crystal  symmetry  case  theory  result  measured
BaLi2O2  I4_1/amd, tetragonal  -  MACE-MPA-0 (machine-learned potential)  elastic constant C44 26.33 GPa; Poisson's ratio (Hill average) 0.297; longitudinal speed of sound in a polycrystal 4.929 km/s; transverse speed of sound in a polycrystal 2.649 km/s; elastic Debye temperature 347.5 K  -
Li3GdSb2  P-3m1, trigonal  -  DFT (PBEsol)  density 5.589 g/cm³; mean distance to the nearest neighbour 2.796 Å; lattice constant a 4.514 Å; lattice constant c 7.098 Å; mean distance from the Gd site to its 14 nearest neighbours 3.399 Å  -
rock salt yttrium mononitride  Fm-3m, cubic  applied [001]–[110] shear of +1.12%  HSE06 hybrid DFT  calculated smallest direct gap 1.512 eV; energy relative to the unstrained cell 0.775 meV/atom; shear stress 1.525 GPa  unstrained YN (Fm-3m): smallest direct gap = 1.45 eV (powder, optical absorption edge)
Hf4ZrFe5  P4/mmm, tetragonal  -  MACE-MPA-0 (machine-learned potential)  shear modulus (Hill average) 78.56 GPa; Young's modulus (Hill average) 199.7 GPa; elastic constant C11 272.9 GPa; elastic constant C12 80.79 GPa; elastic constant C13 81.30 GPa; elastic constant C33 273.6 GPa  -